Computed values

crystal & symmetry & functional & remark & atomic volume [Å3/atom] & lab value \\
\hline
rutile iridium dioxide & - & PET-OMat-S (machine-learned potential) & - & 11.0 & volume = 10.68 Å³/atom (diffraction) \\
Au3AgIn3Sn & Pmm2 & PET-MAD-S 1.6 (machine-learned potential) & - & 21.3 & - \\
monoclinic La$_{3}$ScN$_{2}$O$_{3}$ & #8 & HSE06 & - & 17.6 & - \\
monoclinic ordered CdGeP$_{1.5}$As$_{0.5}$ & #5 & PET-OMat-S+D3(BJ) (machine-learned potential) & - & 23.0 & - \\
tetragonal PtAl$_{2}$In$_{2}$Ga & #115 & r2SCAN & - & 20.4 & - \\
Hf3TiS2Se4Te2 & Cm & rev-vdW-DF2 & - & 25.0 & - \\
monoclinic RuInO$_{4}$ & #13 & r2SCAN & not the ground state & 11.7 & - \\
triclinic Cu$_{3}$AgGe$_{2}$S$_{6}$ & #1 & r2SCAN & - & 19.2 & - \\
orthorhombic molybdenum monoboride & #62 & HSE06 & - & 10.2 & MoB (I41/amd): volume = 10.23 Å³/atom (diffraction) \\
trigonal ordered Sr$_{0.5}$Ca$_{0.5}$AuSn & #164 & PET-OMat-S (machine-learned potential) & - & 26.0 & - \\
tetragonal Sc$_{4}$Zn & #139 & PET-OMat-S (machine-learned potential) & - & 22.5 & - \\
rhombohedral SrAu$_{6}$Ge & #166 & PET-OMat-S (machine-learned potential) & - & 22.7 & - \\
monoclinic Ca$_{3}$Pd$_{2}$As$_{4}$ & #12 & r2SCAN & - & 21.6 & - \\
ScNbO4 & Pnc2 & MACE-MPA-0 (machine-learned potential) & - & 12.1 & - \\
Fe3Pt2Pd & P4/mmm & EAM (force field) & - & 13.0 & - \\
P2Te3 & C2/m & rVV10 & - & 27.2 & - \\
cubic HfMnIr$_{2}$ & #225 & r2SCAN+rVV10 & - & 15.7 & - \\
monoclinic Pd$_{6}$Ag$_{7}$Hg & #5 & BEEF-vdW & - & 17.5 & - \\
monoclinic Zn$_{2}$CdHg$_{4}$STe$_{6}$ & #8 & PET-MAD-S 1.6 (machine-learned potential) & - & 31.7 & - \\
monoclinic LaAl$_{3}$O$_{6}$ & #15 & r2SCAN & - & 13.1 & - \\
monoclinic Y$_{6}$N$_{5}$F & #12 & r2SCAN+SOC & - & 14.7 & - \\
monoclinic Ru$_{2}$Rh$_{3}$Pt$_{4}$ & #12 & PBEsol & - & 14.1 & - \\
TaNbZn6 & P4/mmm & r2SCAN & - & 14.8 & - \\
hexagonal Ta$_{2}$MoN$_{3}$ & #187 & PBEsol & - & 10.4 & - \\